Calculated properties

Crystal	Symmetry	Functional	Result	expt.
tetragonal Na₂LiGaP₂	No. 115	HSEsol	calculated band gap 1.33 eV	-
NpTc2Si2	I4/mmm	r2SCAN	ΔHf -0.57 eV atom⁻¹	-
rhombohedral ZrTaN₃	No. 148	r2SCAN	calculated Eg^dir 2.05 eV	-
orthorhombic Sr₃Co₂O₅Cl₂	No. 69	r²SCAN+U	volume 15.3 Å3/atom	Sr3Co2O5Cl2 (I4/mmm): volume = 15.06 Å³/atom (diffraction)
tetragonal Ca₂VO₄	No. 139	r2SCAN	ΔHf -3.06 eV atom⁻¹	-
tetragonal RhPb₂	No. 140	r2SCAN	ΔHf -0.10 eV atom⁻¹	-
Ti2NbAl	Fm-3m	r2SCAN	density 5.35 g/cm3; E_hull (compound itself excluded from the hull) 54 meV atom⁻¹; E_coh 5.09 eV atom⁻¹; total DOS at the Fermi energy 0.84 per eV per atom	-
orthorhombic In₃GaBr₄	No. 63	r²SCAN+rVV10	density 4.96 g/cm3; E_hull (compound itself excluded from the hull) 27 meV atom⁻¹; E_coh 2.81 eV atom⁻¹	-
rhombohedral LuSn₂NbO₆	No. 160	GW (G₀W₀@r²SCAN)	calculated band gap 4.05 eV	-
trigonal Tl₂LuYO₄	No. 156	r2SCAN	net magnetic moment μ 0.00 Bohr magnetons per atom	-
orthorhombic CaTaS₃	No. 63	rev-vdW-DF2	ΔHf -1.35 eV atom⁻¹	-
orthorhombic TcMn₆Ir₆	No. 47	r2SCAN	ΔHf -0.38 eV atom⁻¹	-
tetragonal Cr₂ReO₆	No. 136	r2SCAN	current spin polarization along the optimal direction 0.0 %; maximum altermagnetic spin splitting 0.00 eV; mean altermagnetic band splitting 0.000 eV; energy of the lowest non-altermagnetic order relative to the lowest altermagnetic order -14.0 meV per magnetic atom	-
monoclinic NH₄PCl₄	No. 12	r2SCAN	density 1.60 g/cm3; E_hull (compound itself excluded from the hull) 52 meV atom⁻¹; E_coh 2.95 eV atom⁻¹	-
hexagonal Zr₄Al₃	No. 191	PBE	K0 108 GPa	-
tetragonal CsCuF₄	No. 129	r2SCAN	net magnetic moment μ 0.33 Bohr magnetons per atom	-
triclinic IrSBr₅	No. 2	LDA	net magnetic moment μ 0.00 Bohr magnetons per atom	-
rhombohedral Na₃WBr₆	No. 148	r²SCAN+rVV10	ΔHf -1.21 eV atom⁻¹	-
orthorhombic calcium bromide chloride	No. 62	HSE06	calculated band gap 5.58 eV	-
orthorhombic Ca₂ZnGe	No. 31	r2SCAN	net magnetic moment μ 0.00 Bohr magnetons per atom	-
monoclinic Sc₂NiGe	No. 11	PBE	volume 18.1 Å3/atom	-
HoIn3	Pm-3m	r2SCAN	ΔHf -0.52 eV atom⁻¹	-
BSCl	Amm2	rev-vdW-DF2	ΔHf -0.67 eV atom⁻¹	-
triclinic RbReN₃Cl₅	No. 2	r²SCAN+rVV10	ΔHf -0.96 eV atom⁻¹	-
rhombohedral PbNiF₆	No. 148	PBE	ΔHf -1.85 eV atom⁻¹	-
orthorhombic Zr₃ON₃Br	No. 63	r²SCAN+rVV10	volume 15.2 Å3/atom	-
orthorhombic CsTl₄I₅	No. 65	r²SCAN+rVV10	density 6.53 g/cm3; E_hull (compound itself excluded from the hull) 26 meV atom⁻¹; E_coh 2.66 eV atom⁻¹	-
WC-type zirconium monosulfide	-	r2SCAN	shear elastic modulus 92 GPa; tensile modulus 229 GPa	-
monoclinic AgNi₂O₄	No. 10	r2SCAN	ΔHf -0.85 eV atom⁻¹	-
orthorhombic SrCaMnSb₂	No. 33	r2SCAN	ferromagnetic stabilization energy relative to the lowest competing magnetic order -95 meV per magnetic atom	-
triclinic (C₂H₆SBr)₂(TeBr₆)	No. 2	r²SCAN+D4	volume 18.8 Å3/atom	-
cubic Sc₃Sb	No. 221	PBE	volume 22.7 Å3/atom	-